{"compound": "W2V2SSe7", "space_group": "P3m1", "method": "TASK", "DOS within ~0.4 eV of E_F [states/eV per atom]": 0.138, "spin polarization near the Fermi level [%]": 47.23, "maximum spin magnetic moment on a single atom [μ_B]": 1.344}
{"compound": "CdAgZn", "space_group": "P-6m2", "method": "PET-MAD-S 1.6 (machine-learned potential)", "Voigt–Reuss–Hill shear modulus [GPa]": 22.68, "aggregate Young's modulus Y (VRH) [GPa]": 62.09, "c11 [GPa]": 134.2, "c12 [GPa]": 69.67, "c13 [GPa]": 48.70, "c33 [GPa]": 113.5}
{"compound": "HgAlInSe4", "space_group": "I-4", "method": "LDA", "average electron effective mass [mₑ]": 0.10}
{"compound": "RbKCdO2", "space_group": "I4mm", "method": "PBEsol", "compression modulus [GPa]": 30}
{"compound": "AuB", "space_group": "I4/mmm", "method": "BEEF-vdW", "resistivity–mean free path product in the basal plane [10⁻¹⁶ Ω m²]": 8.055, "ρ_0 × λ (∥ c) [10⁻¹⁶ Ω m²]": 22.36}
{"compound": "TaPtSe3Te", "space_group": "Cm", "system": "-2.4% biaxial strain in the (100) plane", "method": "r²SCAN+D3(BJ)", "atomic volume [Å³/atom]": 23.0}
{"compound": "AgCuHgGeS4", "space_group": "I-4", "system": "on the lattice of AgCuHgSnS4", "method": "HSE06", "theoretical electronic band gap [eV]": 0.97}
{"compound": "RhPt5", "space_group": "C2/m", "method": "r²SCAN", "smallest first-neighbour distance of platinum [Å]": 2.741, "longest Pt–X distance (X = first-shell neighbor) [Å]": 2.804}
{"compound": "AuLaO2", "space_group": "P63/mmc", "method": "PET-MAD-S 1.6 (machine-learned potential)", "atomic volume [Å³/atom]": 16.1}
{"compound": "HgCd2SSe2", "space_group": "P3m1", "method": "r²SCAN", "DOS within ~0.2 eV of E_F [states/eV per atom]": 0.333}
{"compound": "InGa3Te2S2", "space_group": "P3m1", "system": "+1.12% shear strain between [1-100] and [11-20]", "method": "r²SCAN+D3(BJ)", "elastic strain energy [meV/atom]": 0.317, "shear stress component [GPa]": 0.337}
{"compound": "In2AlGaP2Sb2", "space_group": "Pm", "method": "PBEsol", "remark": "without LO-TO splitting", "highest Γ-point phonon frequency [cm-1]": 362}
{"compound": "FeC2N2S2", "space_group": "P-1", "experiment": "FeC2N2S2 (C2/m): volume = 16.92 Å³/atom (10 K, diffraction)", "method": "r²SCAN+rVV10", "remark": "doubtful", "atomic volume [Å³/atom]": 16.4}
{"compound": "KAg2InCl6", "space_group": "R-3", "method": "PET-OMAD-S+D3(BJ) (machine-learned potential)", "formation energy [eV/atom]": -1.08}
{"compound": "CdLuAsS", "space_group": "R3m", "method": "PBEsol", "formation energy [eV/atom]": -0.77}
{"compound": "BaGa2H6", "space_group": "R3m", "method": "r²SCAN+D3(BJ)", "formation energy [eV/atom]": -0.16}
{"compound": "Mn5Ge", "space_group": "Cmmm", "method": "optB86b-vdW", "theoretical electronic band gap [eV]": 0.00}
{"compound": "Be2SnSiAs4", "space_group": "I-4", "system": "-0.8% biaxial strain in the (110) plane", "method": "r²SCAN+rVV10", "theoretical electronic band gap [eV]": 0.86}
{"compound": "In3GaP2Sb2", "space_group": "C2", "method": "r²SCAN", "average electron effective mass [mₑ]": 0.04}
{"compound": "VSi2C3", "space_group": "P3m1", "method": "MS1", "theoretical electronic band gap [eV]": 0.00}
{"compound": "La4Lu", "space_group": "R-3m", "system": "at 2 GPa", "method": "PBEsol", "atomic volume [Å³/atom]": 30.7}
{"compound": "Zr3BN", "space_group": "R32", "system": "on the lattice of Zr3CN", "method": "PBEsol", "DOS within ~0.2 eV of E_F [states/eV per atom]": 0.524}
{"compound": "Hf2Sn2Se5S3", "space_group": "Cm", "method": "PET-OMat-S+D3(BJ) (machine-learned potential)", "compression modulus [GPa]": 36}
{"compound": "HgCdC4N4S4", "space_group": "I-4", "system": "on the lattice of HgZnC4N4S4", "experiment": "unstrained HgCdC4N4S4 (I-4): highest zone-centre phonon = 2120 cm⁻¹ (FTIR absorption)", "method": "PBEsol", "remark": "without LO-TO splitting", "highest Γ-point phonon frequency [cm-1]": 2168}
{"compound": "Be2MgCdSe4", "space_group": "I-4", "method": "r²SCAN+rVV10+SOC", "formation energy [eV/atom]": -0.98}
{"compound": "NiPt", "space_group": "R-3m", "method": "SevenNet-l3i5 (machine-learned potential)", "atomic volume [Å³/atom]": 14.3}
{"compound": "ordered Sn0.25Ge0.625Si0.125", "space_group": "P3m1", "system": "-1.5% uniaxial strain along [0001]", "method": "r²SCAN", "⟨ε_⊥⟩ [%]": 0.310}
{"compound": "Cu2InGaSe4", "space_group": "I-4", "method": "GW (G0W0 from r²SCAN)", "theoretical electronic band gap [eV]": 0.47}
{"compound": "LuMo2Si2", "space_group": "I4/mmm", "method": "HSEsol", "remark": "without LO-TO splitting", "highest Γ-point phonon frequency [cm-1]": 498}
{"compound": "Hf5Al2", "space_group": "C2/m", "system": "at 6 GPa", "method": "r²SCAN", "lowest optical phonon frequency at Γ (imaginary shown as negative) [cm-1]": 91.18}
{"compound": "NbNiB4", "space_group": "Cmmm", "method": "PET-OMat-S (machine-learned potential)", "atomic volume [Å³/atom]": 8.6}
{"compound": "cubic RbMgCl3", "system": "+0.5% biaxial strain in the (110) plane", "method": "PET-OMAD-S+D3(BJ) (machine-learned potential)", "lowest optical phonon frequency at Γ (imaginary shown as negative) [cm-1]": 70.94}